La3Co2Ga3 (C2/m) was studied in r2SCAN meta-GGA, where its K_0 equals 66 GPa.
Cu(IO3)2·2H2O (P21/c) was studied in r2SCAN+rVV10, where its K_0 equals 35 GPa.
Within r2SCAN+rVV10, In2Se3 (indium selenide) (R-3, no. 148) is found to have a K_0 of 49 GPa. As measured, In2Se3 (beta' (monoclinic, layered), C2/m) has a bulk modulus of 41.7 GPa (powder, synchrotron XRD in diamond anvil cell).
Within r2SCAN meta-GGA, Ta8Nb2Au intermetallic (C2/m, no. 12) is found to have a K_0 of 199 GPa.
Nb3BAs (Cmcm, no. 63) was studied in r2SCAN meta-GGA, where its K_0 equals 199 GPa.
Within r2SCAN meta-GGA, HfPt2Zn (Pmmn) is found to have a K_0 of 199 GPa.
Within r2SCAN meta-GGA, YbIn intermetallic (Pm-3m, no. 221) is found to have a K_0 of 47 GPa.
Na2Sn(OH)6 (R-3, no. 148) was studied in r2SCAN+rVV10, where its K_0 equals 37 GPa.
Within r2SCAN meta-GGA, Co2Rh (C2/m) is found to have a K_0 of 211 GPa.
Within r2SCAN meta-GGA, Ni6GeAs (P4/mmm, no. 123) is found to have a K_0 of 210 GPa.
Within r2SCAN meta-GGA, Sr2Pd4AgGa3 intermetallic (P-4m2, no. 115) is found to have a K_0 of 86 GPa.
Within r2SCAN+rVV10, CsTmS2 (P63/mmc) is found to have a K_0 of 50 GPa.
Within r2SCAN+rVV10, GaBr3 (P21/c) is found to have a K_0 of 10 GPa.
Within r2SCAN meta-GGA, Ca8MgAu2 intermetallic (C2/m, no. 12) is found to have a K_0 of 26 GPa.
Within r2SCAN meta-GGA, RuSn (Pm-3m) is found to have a K_0 of 192 GPa.
Within r2SCAN meta-GGA, Pt2ZnGa4 intermetallic (R-3m, no. 166) is found to have a K_0 of 65 GPa.
Within r2SCAN+rVV10, Ba2Sn3Bi4 intermetallic (P-1, no. 2) is found to have a K_0 of 36 GPa.
Within r2SCAN meta-GGA, V3CAs (Cmcm, no. 63) is found to have a K_0 of 201 GPa.
MnPt6Zn intermetallic (P4/mmm, no. 123) was studied in r2SCAN meta-GGA, where its K_0 equals 231 GPa.
Within r2SCAN+rVV10, CrAmO6 (chromium americium oxide) (C2, no. 5) is found to have a K_0 of 35 GPa.
Within r2SCAN meta-GGA, HoPd2Si (holmium palladium silicide) (Pnma, no. 62) is found to have a K_0 of 140 GPa.
NbVMo6 intermetallic (Amm2, no. 38) was studied in r2SCAN meta-GGA, where its K_0 equals 252 GPa.
Mg14GaBi (Amm2) was studied in r2SCAN meta-GGA, where its K_0 equals 41 GPa.
Li6FeCl8 (lithium iron chloride) (I4/mmm, no. 139) was studied in r2SCAN+U, where its K_0 equals 31 GPa.